LiCaN (Pnma): calculated and measured properties

Formation energy. Experiment gives -217 kJ/mol, or -0.749 eV/atom (formation enthalpy, powder, high-temperature oxide melt drop solution calorimetry). Calculations give -0.762 eV/atom with r²SCANh, -0.81 eV/atom with HSE06+D3, -0.631 eV/atom with HSE, -0.688 eV/atom with MACE-MPA-0 (machine-learned potential), -0.812 eV/atom with r²SCAN+rVV10, -0.646 eV/atom with GGA-PBE, -0.801 eV/atom with optB86b-vdW, -0.746 eV/atom with GGA-PBEsol, -0.7 eV/atom with the RPA on formation and cohesion (on PBEsol's orbitals), -0.776 eV/atom with r²SCAN and -0.714 eV/atom with the RPA on formation and cohesion (on r²SCAN's orbitals).